First-principles data

Formula	Symmetry	Case	measured	Theory	Remark	Volume [Å³ per atom]
CrFeI4	Cm, no. 8	-	-	rev-vdW-DF2	-	31.0
tetragonal lead titanate	P4mm, no. 99	-	volume = 12.63 Å³/atom (diffraction)	MACE-MPA-0+D3(BJ) (machine-learned potential)	-	13.5
Co3O8Zn2	P6_3mc, no. 186	+0.5% isotropic strain within the (0001) plane	-	r2SCAN	-	9.8
AlCuPt	I4mm, no. 107	-	-	PET-OMat-S (machine-learned potential)	-	13.8
PZT 50/50 (Pb2ZrTiO6)	I4mm, no. 107	-	-	PET-OMAD-S (machine-learned potential)	-	13.3
titanium dioxide (TiO2)	P3_221, no. 154	+2.4% isotropic strain within the (0001) plane	unstrained TiO2 (P42/mnm): volume = 10.38 Å³/atom (diffraction)	Buckingham (force field)	-	21.6
double perovskite Ba2FeMoO6	Fm-3m	-	volume = 13.13 Å³/atom (diffraction)	SevenNet-0 (machine-learned potential)	-	14.1
NaCl-type lanthanum arsenide	-	-3% isotropic strain within the (001) plane	unstrained LaAs (Fm-3m): volume = 29.09 Å³/atom (diffraction)	PBEsol	-	27.1
niobium phosphide (NbP)	Fm-3m, no. 225	-	-	PBEsol	-	15.8
O6SnSr2Zr	Pmm2, no. 25	at 12 GPa	-	PBEsol	-	12.9
vanadyl molybdate (VMoO5)	I4mm, no. 107	-	VMoO5 (P4/n): volume = 13.30 Å³/atom (diffraction)	r2SCAN	-	16.4
Ag3CsO2	P-3m1, no. 164	-1.6% isotropic strain within the (0001) plane	-	PET-OMat-S (machine-learned potential)	-	26.9
LiO2V	R-3m, no. 166	-	-	PBE	-	8.6
HgTe4Zn3	P3m1, no. 156	-	-	PBEsol	-	29.6
HgS2Zn	P-4m2, no. 115	+0.75% [100] uniaxial strain	-	PBE	-	23.6
MgZnO2	P3m1	-2% biaxial strain in the (0001) plane	-	MACE-MPA-0 (machine-learned potential)	-	12.0
Nb2O8RuV	Immm, no. 71	-	-	PBEsol	doubtful	10.9
CdO6Sn2Zn	R3, no. 146	+1.5% isotropic strain within the (10-10) plane	-	LDA	-	12.0
Co3Li2NbO8	P6_3mc, no. 186	-1.2% [11-20] uniaxial strain	-	PBE	-	9.6
SnSiGe2	P3m1	P3m1 order with 75% unlike pairs	-	PET-OMat-S (machine-learned potential)	-	25.9
C3Si2Zr5	R-3m, no. 166	-	-	PET-OMat-S (machine-learned potential)	-	15.7
CdCuInO3	P3m1, no. 156	at 10 GPa	-	r2SCAN	-	11.5
O6Pb3Ti	P4/mmm, no. 123	-	-	PBEsol	-	13.6
Ga2N4NbTa	P-6m2, no. 187	P-6m2 configuration, 20% heteroatomic pairs	-	PBE	-	10.5